Within PBEsol+D3, ordered In₀.₅Ga₀.₅Sb (F-43m) is found to have a total energy with respect to the P-4m2-ordered phase of 6.505 meV/atom.
Au₂In intermetallic (P6₃/mmc) was studied in r2SCAN meta-GGA, where its DOS near E_F (about ±0.2 eV) equals 0.252 states/eV per atom.
Within DFT (PBEsol), wurtzite InAs (P63mc) (-1% biaxial strain in the (0001) plane) (remark: without LO-TO splitting) is found to have a highest-frequency Γ mode without LO–TO splitting of 216 cm^-1. When InAs (P63mc) is measured, the highest zone-centre phonon is 217.2 cm⁻¹ (nanostructure, 78 K, Raman scattering).
Ga₃InSe₂S₂ (P3m1) was studied in MACE-MPA-0+D3(BJ) (machine-learned potential), where its bulk modulus K equals 36 GPa.
BaTiS3 (P63/mmc) was studied in DFT (PBEsol), where its cell volume per atom equals 21.8 Å^3/atom. In the lab, it shows a volume of 22.92 Å³/atom (diffraction).
Within PET-OMat-S (machine-learned potential), Y₃C₂Br (P-3m1) (-0.75% biaxial strain in the (0001) plane) (remark: without LO-TO splitting) is found to have a highest-frequency Γ mode without LO–TO splitting of 521 cm^-1.
Sn9Si7 (Cmm2) (-1.6% biaxial strain in the (001) plane) was studied in DFT-LDA, where its DOS near E_F (about ±0.4 eV) equals 0.096 states/eV per atom.
Within DFT (PBE), NaCuBr2 (P4/mmm) is found to have a cell volume per atom of 23.0 Å^3/atom.
PbGeI₄ (C2/m) was studied in GW (G0W0 from PBE), where its calculated energy band gap equals 1.62 eV.
Zn2SSe (P3m1) (-1.2% biaxial strain in the (0001) plane) was studied in Stillinger-Weber (force field), where its E(ε) − E(0) equals 2.824 meV/atom and its average in-plane stress (tensile positive) equals -1.774 GPa.
CoCuAl₂ intermetallic (P4/mmm) was studied in DFT (PBEsol), where its formation energy per atom equals -0.43 eV/atom.
AgAlS₂ (silver aluminum sulfide) (P3m1) was studied in r2SCAN meta-GGA, where its effective mass of electrons equals 0.22 m₀.
Within DFT-LDA, a sheet of GeSSe (+3% biaxial strain in its plane) is found to have an E(ε) − E(0) of 21.23 meV/atom and an average in-plane stress σ_2D (+ tensile, − compressive) of 3.057 N/m.
Within DFT (PBE), a two-dimensional structure of BiSb₃S₆ (remark: doubtful) is found to have an electron affinity (EA) of 5.17 eV.
Within PET-OMat-S+D3(BJ) (machine-learned potential), Al4TeSe2S (P3m1) (remark: without LO-TO splitting) is found to have a highest-frequency Γ mode without LO–TO splitting of 458 cm^-1.
Sr₂CrMoO₈ (strontium chromium molybdenum oxide) (I-4m2) was studied in DFT (PBE) (remark: doubtful), where its formation energy per atom equals -2.51 eV/atom.
Within PET-OMat-S (machine-learned potential), ordered Hg₁.₅Zn₁.₅P₂ (P-43m) (remark: without LO-TO splitting) is found to have a highest-frequency Γ mode without LO–TO splitting of 239 cm^-1.
CoAuAg2 (Pmm2) was studied in DFT-LDA, where its DOS near E_F (about ±0.2 eV) equals 1.058 states/eV per atom, its spin polarization around the Fermi energy equals -72.39 % and its maximum spin magnetic moment on a single atom equals 1.786 μB.
CdMgZn₂Te₄ (cadmium magnesium zinc telluride) (Pmm2) (+3% uniaxial strain along [010]) was studied in DFT (PBE), where its E(ε) − E(0) equals 3.873 meV/atom and its applied uniaxial stress (σ > 0 for tension) equals 1.300 GPa.
Within MACE-MPA-0 (machine-learned potential), ordered Hf₀.₅Zr₀.₅N (P3m1) is found to have a cell volume per atom of 12.0 Å^3/atom.
VFe₁₀Pd₁₂C₆ (vanadium iron palladium carbide) (F-43m) was studied in DFT (PBE), where its a-axis lattice constant equals 11.13 Å.
In₂Se₂HI (Pmm2) (on the lattice of Y2Se2HI) was studied in PBE+D3(BJ), where its calculated energy band gap equals 0.00 eV.
Zr₂HfSiO₈ (Pmm2) was studied in SevenNet-l3i5 (machine-learned potential), where its cell volume per atom equals 10.9 Å^3/atom.
A two-dimensional structure of BN (+3% biaxial strain in its plane) was studied in HSE06 hybrid DFT, where its calculated energy band gap equals 5.70 eV.
Within DFT (PBEsol), CaCl2 (Fm-3m) is found to have a bulk modulus K of 44 GPa.
ZrMoN₂ (zirconium molybdenum nitride) (P-3m1) was studied in SevenNet-l3i5 (machine-learned potential), where its lowest zone-center optical phonon frequency (negative if imaginary) equals 83.20 cm^-1.
Within r2SCAN meta-GGA, ordered Ge₀.₇₅Si₀.₂₅ (P3m1) (+0.75% biaxial strain in the (0001) plane) is found to have an a-axis lattice constant of 3.985 Å, a unit-cell parameter c of 12.96 Å, a theoretical density of 4.581 g/cm³, a ⟨d_NN⟩ of 2.421 Å, a smallest first-neighbour distance of silicon of 2.393 Å and a longest center-to-vertex distance in the Si coordination polyhedron of 2.428 Å.
Within DFT (PBEsol), VSnS₄ (vanadium tin sulfide) (Cmmm) (at 1.5 GPa) is found to have a cell volume per atom of 19.9 Å^3/atom.
Ta₅WC₆ (tantalum tungsten carbide) (Cmmm) was studied in PW91, where its DOS near E_F (about ±0.4 eV) equals 0.350 states/eV per atom.
ReVS₃Te (P3m1) was studied in PBE+D3(BJ), where its DOS near E_F (about ±0.2 eV) equals 0.705 states/eV per atom, its spin polarization around the Fermi energy equals -28.25 % and its maximum spin magnetic moment on a single atom equals 0.601 μB.
Within SevenNet-l3i5 (machine-learned potential), ordered Ga₀.₂₅Sc₀.₇₅N (Pmm2) (at 4 GPa) is found to have a cell volume per atom of 12.7 Å^3/atom.
InSe (I4/mcm) was studied in r²SCAN+SOC (remark: without LO-TO splitting), where its highest-frequency Γ mode without LO–TO splitting equals 234 cm^-1. Experiment gives InSe (γ (3R), R3m) a highest zone-centre phonon of 225 cm⁻¹ (single crystal, A1 nonpolar mode, Raman scattering).